First-principles data

DFT-r2SCAN gives the (111) surface of Ta3Ru4Cu intermetallic (space group Pmmm) an electron work function of 4.41 eV.
DFT-r2SCAN predicts that the (112) surface of tetragonal pentamolybdenum trisilicide has an electron work function of 4.20 eV.
the Boltzmann equation for a metal (on r²SCAN's electron-phonon coupling, with PBEsol's spin-orbit correction) gives Sc3TaRu4 (space group Im-3m) (spin-orbit: if heavy) an intrinsic (phonon-limited) resistivity ρe-ph at T = 300 K (r²SCAN plus SOC correction, if any) of 4.22 uOhm cm, a r2SCAN electron-phonon resistivity at 300 K in the lowest-resistivity direction, including any SOC correction of 4.22 uOhm cm, a maximum-to-minimum directional resistivity ratio from r2SCAN with any spin-orbit coupling correction of 1.00, a conduction-electron mean free path at 300 K calculated with r2SCAN plus any correction for spin-orbit interaction of 27.0 nm, a Drude relaxation time at 300 K of 31.2 fs and a r2SCAN square-wire resistivity ρ (w = 8 nm, T = 300 K, any SOC correction included) of 15.6 uOhm cm.
DFT-r2SCAN predicts that calcium zirconium oxide (CaZr5O11) (space group Cmcm) has a ΔEf of -3.62 eV per atom.
DFT-r2SCAN predicts that LiSc3S4 (space group Cmmm) has a ΔEf of -2.10 eV per atom.
DFT-r2SCAN gives BCa3O3P (space group P63/mmc) a bulk modulus of 72 GPa.
r²SCAN with the coupling to phonons gives As5Sc6Se (space group C2/m) an electronic heat capacity coefficient γel (r2SCAN functional) of 5.99 mJ/(mol K²).
Boltzmann equation in r²SCAN, with Li's mass set to 1 gives ferroelectric lithium niobate (space group R3c) (temperature: 300, grain: 50, mass of: Li, mass: 1.0) an orientationally averaged lattice thermal conductivity κ_lat with boundary scattering in 50 nm grains and the mass of one element changed (r²SCAN-BTE, T = 300 K) of 4.53 W/m·K.
r²SCAN with the gap of HSE06, with independent particles gives silver indium gallium selenide (Ag2InGaSe4) (space group I-4) a largest principal refractive index at 1550 nm of 2.75.
DFT-HSE06 predicts that RbCuHfTe3 (space group Pnma) has a magnetization M of 0.00 μB/atom.
r²SCAN+rVV10 gives barium yttrium gallium telluride (Ba2YGaTe5) (space group Cmc21) a r2SCAN phonon thermal conductivity in the a direction at 300 K from Boltzmann transport theory of 2.59 W/m·K, a κ_lat,b (300 K, BTE, r2SCAN) of 0.64 W/m·K, a lattice thermal conductivity κL in the c direction at 300 K from the phonon BTE with the r2SCAN functional of 0.93 W/m·K, a phonon mean free path at 50% cumulative lattice thermal conductivity at 300 K (BTE, r2SCAN) of 22.3 nm, an isotopically pure average lattice thermal conductivity at 300 K (r2SCAN, BTE) of 1.40 W/m·K and a four-phonon contribution to the total scattering rate of heat-carrying phonons at 300 K (BTE, r2SCAN) of 7.9 %.
As measured, AlN (P63mc) has a volume of 10.43 Å³/atom (diffraction). DFT-r2SCAN gives B1 aluminum nitride an atomic volume of 8.2 Å³/atom.
r²SCAN, from the Fermi surface predicts that strontium tantalum oxide (Sr2Ta15O32) (space group R-3) has a ⟨ωp⟩ of 0.58 eV.
DFT-r2SCAN gives V3W5 intermetallic (space group R-3m) a magnetization M of 0.00 μB/atom.
r²SCANh, of the electrons alone, at long wavelengths predicts that potassium lanthanum oxide (KLaO2) (space group R-3m) has an optical anisotropy Δn of 0.176 and a n of 1.828.
Experimentally, YScO3 (perovskite, Pnma) has a density of 4.931 g/cm³ (from unit-cell volume). DFT-r2SCAN gives yttrium scandate (space group P63cm) a ρ of 4.52 g/cm^3, an energy above the convex hull of competing phases of 24 meV/atom and a cohesive energy (E_coh) of 7.18 eV per atom.